Computed values

Nb4Co4Si7 in I4/mmm, #139 by r²SCAN -> V/N 12.9 Å³ per atom
Pb5ZrTi4O15 in Cmm2, #35 by r²SCAN -> V/N 13.4 Å³ per atom
Ti3MoN4 in Pm-3m, #221 by r²SCAN -> V/N 9.6 Å³ per atom
W2Fe21C6 in Fm-3m, #225 by r²SCAN -> V/N 10.0 Å³ per atom
YAgSb2 in P4/nmm, #129 by optB86b-vdW -> V/N 24.1 Å³ per atom
BaLa4Ti4O15 in P3c1, #158 by HSEsol -> V/N 12.2 Å³ per atom
zircon-type YCrO4 by r²SCAN -> V/N 13.2 Å³ per atom; vs experiment: volume = 13.17 Å³/atom (diffraction)
pyrochlore Y2V2O7 by r²SCAN+U -> V/N 11.4 Å³ per atom
LiCaBi in Pnma, #62 by optB86b-vdW -> V/N 25.5 Å³ per atom
YNi5Zn7 in Imm2, #44 by r²SCAN -> V/N 13.4 Å³ per atom
BaLaCuTe3 in Cmcm, #63 by r²SCAN -> V/N 33.9 Å³ per atom; vs experiment: BaLaCuTe3 (Pnma): volume = 32.60 Å³/atom (diffraction)
BiAl(BO3)2 in R-3 by PBE0 -> V/N 10.2 Å³ per atom
CuHgMn2O6 in C2/m, #12 by HSEsol -> V/N 14.0 Å³ per atom
ScRu2Al in P4/mmm, #123 by r²SCAN -> V/N 14.7 Å³ per atom
Pr2CuFeO6 in P21/c by r²SCAN+U -> V/N 11.7 Å³ per atom
Sc2CoCuSn2 in Pmc2_1, #26 by r²SCAN+rVV10 -> V/N 18.6 Å³ per atom
SbF3 in Ama2 by optB86b-vdW -> V/N 16.0 Å³ per atom; vs experiment: volume = 16.76 Å³/atom (diffraction)
Dy3Co2Ga9 in Immm by r²SCAN -> V/N 17.0 Å³ per atom
PaSc2Fe in Pnma by r²SCAN -> V/N 21.6 Å³ per atom
Ca4Al6O13 in I-43m by r²SCAN+rVV10 -> V/N 14.7 Å³ per atom; vs experiment: volume = 15.12 Å³/atom (diffraction)
Li2Sn2S3 in C2/m, #12 by r²SCAN+rVV10 -> V/N 21.3 Å³ per atom
RhSb in Pnma, #62 by r²SCAN -> V/N 18.6 Å³ per atom; vs experiment: volume = 18.26 Å³/atom (diffraction)
Re7Ni9 in I4/mmm, #139 by r²SCAN -> V/N 12.3 Å³ per atom
Ba3In2O6 in I4/mmm, #139 by r²SCAN+rVV10 -> V/N 17.2 Å³ per atom; vs experiment: volume = 17.33 Å³/atom (diffraction)